Simulation summary

Crystal; Symmetry; Functional; Volume [Å³/atom]; lab value
Mg3Pd4Au3Sn2; P-3m1; r2SCAN; 17.0; -
NaSbF6 (sodium hexafluoroantimonate); Fm-3m; HSE06; 18.5; volume 17.13 Å³/atom (diffraction)
Ni2NaKF6; Cmcm; r2SCAN; 12.1; -
HgAs2; I4_122; r²SCAN+rVV10; 25.3; -
FeNa3O3; P-1; r2SCAN; 13.8; FeNa3O3 (Cc): volume 14.05 Å³/atom (diffraction)
Zr2YSi2; I4/mmm; r2SCAN; 21.1; -
Hg3Rb2F9; P-3m1; r2SCAN; 18.9; -
Nb3CrSe6; P6_322; PBE; 20.2; -
L10 NiCo; -; PBE; 10.9; -
BeGeN2; Pm; HSE06; 9.1; -
CdP8Te; P2; r²SCAN+rVV10; 23.6; -
GaNb2Ti2; I4/mmm; r2SCAN; 16.9; -
HfNiCl6; R-3; r²SCAN+U; 22.9; -
TaSCl; R3m; r2SCAN; 20.1; -
Sc3SbI6; Cm; rev-vdW-DF2; 38.4; -
NiYb2H6; I4/mmm; r2SCAN; 9.1; -
MoS2Br3; P-1; r²SCAN+U+rVV10; 25.6; -
h-ScFeO3; -; r2SCAN; 11.0; -
Ni2RbS3; R-3m; r²SCAN+rVV10; 20.8; -
VKO2; I-42d; r²SCAN+rVV10; 15.2; -
ScBaO2F; P4/mmm; r2SCAN; 14.4; -
Co3B (tricobalt boride); I-4; r2SCAN; 9.2; Co3B (Pnma): volume 9.54 Å³/atom (diffraction)
CrCa3N3; R-3; r2SCAN; 15.4; CrCa3N3 (Cmcm): volume 15.72 Å³/atom (diffraction)
CuPt7; Fm-3m; r2SCAN; 14.9; volume 14.77 Å³/atom (diffraction)